First-principles data

compound, space group, functional, V/N [Å3/atom], experiment
TiSnSe4, Imm2, r²SCAN+rVV10, 25.1, -
calcium nickel nitride, P42/mmc, GGA-PBEsol, 14.3, volume 14.98 Å³/atom (diffraction)